Calculations on HgZnTe2 (No. 156) with B1WC yield a calculated smallest direct gap of 0.664 eV.
With GGA-PBEsol, we obtain for fluorite-type SiO2 (Fm-3m) a calculated smallest direct gap of 1.893 eV. In the lab, SiO2 (P42/mnm) shows an optical gap of 8.75 eV (single crystal, 290 K, optical absorption threshold).
With optB88-vdW, we obtain for thortveitite-type In2Si2O7 (+2% uniaxial strain parallel to [001]) a calculated smallest direct gap of 2.885 eV.
With HSE, we obtain for Cu2CdIn2Se5 (Cm) a calculated smallest direct gap of 0.622 eV.
Calculations on GeAs2Te4 (No. 166) with GW (G0W0@r2SCAN) (remark: doubtful) yield a calculated smallest direct gap of 0.342 eV.
Calculations on GaSc3N4 (No. 44) with HSE yield a calculated smallest direct gap of 2.403 eV.
Calculations on Ba2CaB2Se6 (No. 12) with DFT-LDA yield a calculated smallest direct gap of 1.725 eV.
Calculations on Ba2PbUO6 (Fm-3m) with HSE yield a calculated smallest direct gap of 2.527 eV.
With M11-L, we obtain for Li2CaAg2P2 (R-3m) (-2.4% biaxial strain in the (10-10) plane) a calculated smallest direct gap of 0.721 eV.
With r2SCANh, we obtain for TlInO2 (Ima2) a calculated smallest direct gap of 2.928 eV.
Calculations on C5H10N2O6 (No. 4) with r2SCAN+D3(BJ) yield a calculated smallest direct gap of 5.347 eV.
With evGW0@PBEsol, we obtain for CdGeI4 (No. 12) a calculated smallest direct gap of 3.164 eV.
Calculations on Sr3In3Ge2NbO14 (No. 150) with LMBJ yield a calculated smallest direct gap of 4.577 eV.
Calculations on PbHfO3 (No. 99) with HSE yield a calculated smallest direct gap of 3.622 eV. When PbHfO3 (perovskite, Pbam) is measured, the band gap is 3.4 eV (optical measurement).
With DFT-LDA, we obtain for Mg2TaN3 (No. 15) (+1.5% uniaxial strain parallel to [010]) a calculated smallest direct gap of 2.326 eV.
Calculations on BeK2SiTeSe3 (No. 1) with HSE yield a calculated smallest direct gap of 3.566 eV.